Calculated properties

Task: estimate the PET-OMat-S (machine-learned potential) result for ordered PbMg3Se2Te1.5S0.5 (Fmm2) (remark: without LO-TO splitting).
Answer: highest zone-center phonon 331 cm-1

Task: estimate the PBEsol result for ordered In0.2Ga0.8P0.4As0.6 (Imm2) (ε_biax = -3% in the (001) plane).
Answer: hole mass (harmonic mean over directions) 0.115 m_e, energy relative to the unstrained cell 15.76 meV/atom and mean in-plane stress, positive in tension -3.772 GPa

Q: What does SevenNet-l3i5 (machine-learned potential) give for Mg2Zr2AgPdIn2 (P-4m2)?
A: The lowest optical phonon at the zone centre (negative if imaginary) is -33.88 cm⁻¹.

Q: What does PBEsol give for ordered Sr2AlGeAs0.5P0.5 (Pm)?
A: The formation energy is -0.71 eV/atom.

Q: What does r2SCAN give for Cr5Ga2C3 (R-3m)?
A: The density of states within about 0.2 eV of the Fermi level is 0.626 states/eV per atom, the spin polarisation near the Fermi level is 32.70 % and the largest spin moment on one atom is 1.966 μB.

Q: What does PBEsol give for Mn3AuN (P-4m2) (-1.5% biaxial strain in the (110) plane)?
A: The density of states within about 0.4 eV of the Fermi level is 0.874 states/eV per atom, the largest spin moment on one atom is 2.879 μB, the energy relative to the unstrained cell is 4.567 meV/atom and the mean in-plane stress, positive in tension is -4.244 GPa.

Q: What does PET-OMat-S (machine-learned potential) give for ordered RuMoSi1.5Ge0.5 (P4mm)?
A: The volume is 13.7 Å³/atom.

Task: estimate the r2SCAN+D3(BJ)-ATM result for ZnS (P3m1).
Answer: volume 19.4 Å³/atom
When ZnS (10-layer polytype, P63mc) is measured, the volume is 19.76 Å³/atom (diffraction).

Q: What does r2SCAN give for PbMg5Se6 (C2/m)?
A: The electron effective mass is 0.41 m_e.

Task: estimate the r2SCAN result for Pb3ZrTiSnO9 (Cm) (ε_biax = -1% in the (010) plane) (remark: doubtful).
Answer: electron effective mass 0.48 m_e

Q: What does WC give for AuSnAs (C2) (remark: doubtful: it includes the strain energy of another functional's geometry)?
A: The formation energy is -0.08 eV/atom.

Task: estimate the r2SCAN result for CsIH6 (R-3m).
Answer: volume 19.5 Å³/atom

Task: estimate the MACE-MPA-0 (machine-learned potential) result for BaBi2HfO6 (R3) (remark: doubtful: the cell is unstable against strain in DFT).
Answer: elastic constant C11 130.1 GPa, elastic constant C12 135.1 GPa, elastic constant C13 76.26 GPa, elastic constant C33 109.5 GPa and elastic constant C44 23.90 GPa

Q: What does SCAN0 give for β-oxygen (O)?
A: The largest spin moment on one atom is 0.845 μB.

Task: estimate the LDA result for Hf3Fe4Al (R-3m).
Answer: density of states within about 0.2 eV of the Fermi level 0.953 states/eV per atom

Q: What does rev-vdW-DF2 give for In4SSe3Te2 (R3m)?
A: The density of states within about 0.2 eV of the Fermi level is 0.251 states/eV per atom.

Task: estimate the LDA result for Ga3P2As (Immm) (at the lattice parameters of In3P2As).
Answer: density of states within about 0.2 eV of the Fermi level 0.652 states/eV per atom

Task: estimate the AM05 result for Mo (+1.2% axial strain in the [001] direction).
Answer: computed band gap 0.00 eV
When unstrained Mo (Im-3m) is measured, the band gap is 0 eV (a metal, no gap).

Q: What does r2SCAN give for In6S7 (P21/m) (+1.6% axial strain in the [010] direction)?
A: The energy relative to the unstrained cell is 1.346 meV/atom and the uniaxial stress, positive in tension is 1.173 GPa.

Q: What does PBEsol give for Ag5Pt4Ni (Pmmm) (at the lattice parameters of Co5Pt4Ni)?
A: The density of states within about 0.2 eV of the Fermi level is 0.762 states/eV per atom.

Task: estimate the r2SCAN result for CsSrCaO6Br (R3) (at the lattice parameters of CsSrCaO6I).
Answer: electron effective mass 0.87 m_e

Task: estimate the PBEsol result for RbK2Cu3As2 (R-3m).
Answer: lowest optical phonon at the zone centre (negative if imaginary) 59.17 cm⁻¹

Task: estimate the MACE-MPA-0 (machine-learned potential) result for Fe3Pt2Pd3 (P-4m2) (+1.5% biaxial strain in the (001) plane).
Answer: volume 14.6 Å³/atom

Task: estimate the PBEsol result for C3H9Br2IO (C2/c).
Answer: mean distance from the O site to its 3 nearest neighbours 1.468 Å